DFT results

crystal & symmetry & system & experiment & method & remark & result \\
\hline
Sr3Ti2ZrO9 & P-3m1 & - & - & CAM-B3LYP & - & lowest optical phonon at the zone centre (negative if imaginary) -51.93 cm⁻¹ \\
lutetium orthotantalate & Cmc2_1 & - & LuTaO4 (M'-type fergusonite, P2/a, P2/c): electronic permittivity 4.18 (ceramic, 300 K, infrared reflectivity fit) & HLE16 & - & mean electronic relative permittivity 4.392; long-wavelength refractive index (mean over directions) 2.096 \\
Sb4Se4TeS & P2/m & biaxial ε∥ = -1.5%, (001) plane & - & rev-vdW-DF2 & - & energy relative to the unstrained cell 3.333 meV/atom; mean in-plane stress, positive in tension -1.260 GPa \\
tetragonal barium tungsten oxide & - & under +2.4% shear between [110] and [001] & - & r²SCAN+rVV10 & - & energy relative to the unstrained cell 0.883 meV/atom; shear stress 0.714 GPa \\
In2Ga2AsP2Sb & P2 & at 1.5 GPa & - & SevenNet-l3i5 (machine-learned potential) & - & volume 25.8 Å³ per atom \\
Ga4Se3S & P63mc & +2.4% biaxial strain in the (0001) plane & unstrained Ga4Se3S (alloy, P-6m2): highest zone-centre phonon 324.9 cm⁻¹ (300 K, Raman scattering) & r²SCAN+D3(BJ) & without LO-TO splitting & highest zone-center phonon frequency 318 cm⁻¹ \\
Nb2AuC & R-3m & biaxial ε∥ = +0.5%, (10-10) plane & - & r2SCAN & - & lattice constant a 3.159 Å; lattice constant c 20.89 Å; density 10.84 g/cm³; mean distance to the nearest neighbour 2.363 Å; shortest distance from Nb to its first shell of neighbours 2.172 Å; longest distance from Nb to its first shell of neighbours 2.180 Å \\
Ag3CeBi2 & P-3m1 & - & - & LDA & - & formation energy -0.16 eV per atom \\